Computed values

| crystal | space group | case | observed | method | remark | maximum zone-center phonon frequency (no LO-TO splitting) [1/cm] |
|---|---|---|---|---|---|---|
| Al$_3$Ba$_2$InO$_8$ | P3, trigonal | - | - | MACE-MPA-0 (machine-learned potential) | without LO-TO splitting | 926 |
| Ag$_6$AsPTe$_8$ | Pm, monoclinic | - | - | PET-OMAD-S (machine-learned potential) | without LO-TO splitting | 302 |
| anatase TiO2 | I41/amd | +1% biaxial strain in the (001) plane | unstrained TiO2 (anatase, I41/amd): highest zone-centre phonon 639 cm⁻¹ (powder, Raman) | PBEsol | without LO-TO splitting | 598 |
| AgPdSb$_4$ | P4/mmm, tetragonal | - | - | SevenNet-l3i5 (machine-learned potential) | without LO-TO splitting | 113 |
| PPbRb | P6$_3$mc, hexagonal | - | - | PET-MAD-S 1.6+D3(BJ) (machine-learned potential) | without LO-TO splitting | 274 |
| Au$_2$Ga$_2$S$_3$Te | C2, monoclinic | - | - | PBEsol | without LO-TO splitting | 338 |
| As$_2$Ba$_3$Ni$_2$O$_{12}$Sr | P-4m2, tetragonal | - | - | CHGNet 0.3.0 (machine-learned potential) | without LO-TO splitting | 699 |
| Na$_3$Te$_4$V | R3m, rhombohedral | - | - | PBEsol | without LO-TO splitting | 278 |
| WPt4Cu3 | I4/mmm | - | - | PBEsol | without LO-TO splitting | 213 |
| NiPd$_3$ | P4/nmm, tetragonal | - | - | EAM (force field) | without LO-TO splitting | 257 |
| AgAl$_3$Ba$_2$Cd$_4$ | P-4m2, tetragonal | - | - | PBEsol | without LO-TO splitting | 250 |
| FeNSc$_3$ | Pm-3m, cubic | - | - | PBEsol | without LO-TO splitting | 476 |